Calculated properties

According to DFT (PBE), trigonal Tl2As2SnS6 [P-3, no. 147] (+0.5% [0001] uniaxial strain) has a volume of 27.1 Å³ per atom. In the lab, unstrained Tl2As2SnS6 (P-3) shows a volume of 25.17 Å³/atom (diffraction).
According to DFT (PBE), tetragonal Sr2ScS3F [I4mm, no. 107] (at p = 4.5 GPa) has a hole mass (harmonic mean over directions) of 0.508 m_e.
At the SevenNet-l3i5 (machine-learned potential) level, orthorhombic ordered AlP0.5As0.25Sb0.25 [Pmm2, no. 25] shows an energy of formation of -0.45 eV per atom.
According to DFT (PBEsol), HfRuCoNi [F-43m] has a density of 12.05 g/cm³, a mean distance to the nearest neighbour of 2.610 Å, a lattice constant a of 6.027 Å and a mean distance from the Hf site to its 8 nearest neighbours of 2.610 Å.
At the DFT-LDA level, Ga2TeSe [P-6m2] (remark: without LO-TO splitting) shows a top optical phonon of 304 cm⁻¹.
At the DFT-LDA level, vacancy-ordered double perovskite Cs2TeCl6 (-1% [110] uniaxial strain) shows a volume of 28.6 Å³ per atom. Experimentally, unstrained Cs2TeCl6 (Fm-3m) has a volume of 31.65 Å³/atom (diffraction).
At the Tersoff (force field) level, tetragonal ordered Si0.5Ge0.5 [I-4m2, no. 119] shows a bulk modulus of 86 GPa.
According to DFT-LDA, tetragonal Pd2Au3 [P4/mmm, no. 123] has a density of 16.99 g/cm³, a mean distance to the nearest neighbour of 2.731 Å, a lattice constant a of 3.248 Å, a lattice constant c of 14.89 Å and a mean distance from the Au site to its first shell of neighbours of 2.797 Å.
According to DFT-LDA, PbSiGe2 [P3m1] (+1.5% biaxial strain in the (0001) plane, other dimensions held) (remark: doubtful) has a mean Fermi velocity of 3.800 10⁵ m/s.
At the DFT (PBEsol) level, LuScSi2O7 [C2] (+0.8% biaxial strain in the (010) plane) shows a lattice constant a of 6.648 Å, a lattice constant b of 8.543 Å, a lattice constant c of 4.740 Å, a density of 4.897 g/cm³, a mean distance to the nearest neighbour of 1.729 Å and a shortest distance from Si to its first shell of neighbours of 1.637 Å.
According to AM05, hexagonal ordered CuS0.5Te0.25Se0.25 [P-6m2, no. 187] (remark: doubtful: it includes the strain energy of another functional's geometry) has an energy of formation of 0.00 eV per atom.
According to PET-OMat-S (machine-learned potential), NiCu4Al2 [R3m] has a bulk modulus of 127 GPa.
At the DFT (PBE) level, tetragonal ordered Ba0.5Ca0.5HfO3 [P4/mmm, no. 123] shows a mean electron mass of 0.49 electron masses.
According to HSE06@PBE, rhombohedral AgBiSeTe [R3m, no. 160] (biaxial ε∥ = +2.4%, (11-20) plane) has a computed smallest direct gap of 1.461 eV.
According to GLLB-SC, orthorhombic KScHf2O6 [Amm2, no. 38] has a mean electron mass of 1.88 electron masses.
At the r2SCAN meta-GGA level, B2 MgLi [Pm-3m, no. 221] (remark: doubtful; without LO-TO splitting) shows a top optical phonon of 379 cm⁻¹.